Computed values

Compound; Space group; Case; measured; Method; Remark; Volume [A^3/atom]
MgCdGe2Bi3As; P1; -; -; PET-OMat-S (machine-learned potential); -; 33.2
MgZnPb2As4; I-4; -; -; PBEsol+D3(BJ); -; 27.3
ZrCu2Ga; Fm-3m; -2.25% uniaxial strain along [111]; -; LDA; -; 14.0
SrNbNO2; I4cm; -1% uniaxial strain along [110]; -; r2SCAN; -; 13.4
Al4GaN5; Immm; -; -; OFR2; -; 8.5
Na2BiInS4 (sodium bismuth indium sulfide); P2/m; -; -; HSE12s; -; 22.4
hexagonal Li3P; P63/mmc; -; volume 14.63 Å³/atom (167 K, diffraction); PET-OMAD-S (machine-learned potential); -; 14.3
KCuInGaTe4; I-4; -; -; r2SCAN+rVV10+SOC; doubtful: it relaxed to a cell whose proportions differ from the given one's by over 8%; 31.7
Cu-Pt-Cd compound CuPtCd4; P4/mmm; -; -; HSE06; -; 21.4
MgZn3O4 (magnesium zinc oxide); P-4m2; +2% biaxial strain in the (001) plane; -; r2SCAN; -; 11.9
YScIn2N4 (yttrium scandium indium nitride); Pmm2; -2% uniaxial strain along [001]; -; r2SCAN; -; 12.7
Sr-Mg-In compound SrMg2In2; I4/mmm; -; -; PET-MAD-S 1.6 (machine-learned potential); doubtful: it relaxed to a cell whose proportions differ from the given one's by over 8%; 28.7
Bi2Se2IBr; Pm; -; -; r2SCAN+D3(BJ); -; 34.0
Cu2Ge (copper germanide); Fm-3m; -; -; r2SCAN; -; 14.8
Pb4GeTe5; I4/mmm; -; -; r2SCAN; -; 33.4
CaO4Br2; Ccce; -; -; PBEsol+D3(BJ); doubtful: it relaxed to a cell whose proportions differ from the given one's by over 8%; 14.4
BaCdPH; P63mc; -; -; PBEsol; -; 22.2
Y-Sc-Ga compound Y2ScGa6; P6/mmm; -; -; HSE06; -; 20.3
In3Al2As3Sb2; R3m; -; -; r2SCAN; -; 28.8
epsilon-Ag3Sn; -; -1.5% uniaxial strain along [010]; unstrained Ag3Sn (Pmmn): volume 18.49 Å³/atom (diffraction); TM; -; 18.1
silica; C2; +1.5% uniaxial strain along [100]; unstrained SiO2 (P3121): volume 12.56 Å³/atom (diffraction); LDA; -; 16.5
BaAs2Bi; C2/m; -; -; PBEsol; -; 30.0
antimony; P4/mmm; -; Sb (R-3m): volume 29.99 Å³/atom (78 K, diffraction); GAM; -; 31.7
Mg2HfO4 (magnesium hafnium oxide); C2/m; -; -; optB88-vdW; -; 12.9